DFT results

When palladium monoselenide (P42/m, no. 84) (-2% uniaxial strain along [100]) is calculated with DFT (PBEsol), the volume per atom is 19.4 A^3/atom. In the lab, unstrained PdSe (P42/mbc) shows a volume of 19.50 Å³/atom (153 K, diffraction).
When fcc elemental lead is calculated with DFT (PBE), the compression modulus is 40 GPa. Experimentally, it has a bulk modulus of 45.8 GPa (cast).
We ran r2SCAN meta-GGA on vanadium(IV) oxide (Imma, no. 74) (no spin) (remark: doubtful: it includes the strain energy of another functional's geometry) and found that its energy relative to the ferromagnetically initialized configuration is 326.6 meV per V atom.
When FeLa3O6 (P3m1, no. 156) is calculated with DFT (PBE), the volume per atom is 15.1 A^3/atom.
When Al2CuRu (Amm2, no. 38) is calculated with DFT (PBE) (remark: doubtful: it includes the strain energy of another functional's geometry), the ΔHf is -0.51 eV per atom.
We ran DFT (PBE) on germanium(IV) oxide (Cc, no. 9) (+0.75% biaxial strain in the (001) plane) (remark: doubtful) and found that its direction-averaged hole mass mh (harmonic mean) is 4.978 m₀.
When w-BN (P63mc) is calculated with PET-OMat-S+D3(BJ) (machine-learned potential), the ΔHf is -1.35 eV per atom. Experiment gives BN (P63mc) a formation enthalpy of -263.2 kJ/mol, or -1.364 eV/atom (powder, 298.15 K, fluorine bomb calorimetry).
We ran DFT-LDA on Au3IrN (Pm-3m, no. 221) and found that its D(E) averaged from about 0.2 eV below to about 0.2 eV above EF is 0.661 states/eV per atom.
When Ti2SiO6 (C2) (-3% uniaxial strain along [001]) is calculated with DFT (PBE), the direction-averaged hole mass mh (harmonic mean) is 2.035 m₀.
We ran GW (G₀W₀@PBE) on RbBr (F-43m) and found that its calculated electronic band gap is 6.87 eV. In experiments on RbBr (rock salt, Fm-3m), the band gap is 7.2 eV (mostly low-temperature values).
When Ge2HfNi (Pmn21, no. 31) is calculated with DFT (PBEsol), the calculated electronic band gap is 0.00 eV.
We ran PET-OMat-S+D3(BJ) (machine-learned potential) on Hg2ZnTe3 (C2) (+0.5% uniaxial strain along [100]) and found that its volume per atom is 28.9 A^3/atom.
We ran rev-vdW-DF2 on AgBiNCl (R3m) and found that its ΔHf is 0.08 eV per atom.
When caesium dihydrogen arsenate (P21, no. 4) is calculated with DFT (PBE), the electron effective mass is 0.57 m₀.
When Ge4SeSn3Te6 (Cm, no. 8) is calculated with r2SCAN meta-GGA, the smallest first-neighbour distance of selenium is 2.599 Å and the largest Se–ligand distance in the first coordination shell is 3.334 Å.
We ran DFT (PBEsol) on TiSiC2 (R3m) (+1.6% uniaxial strain along [11-20]) and found that its length of lattice vector a is 3.171 Å, its unit cell dimension c is 15.94 Å, its ρ is 3.554 g/cm³, its mean nearest-neighbor separation is 1.927 Å, its smallest first-neighbour distance of carbon is 1.900 Å and its largest C–ligand distance in the first coordination shell is 2.066 Å.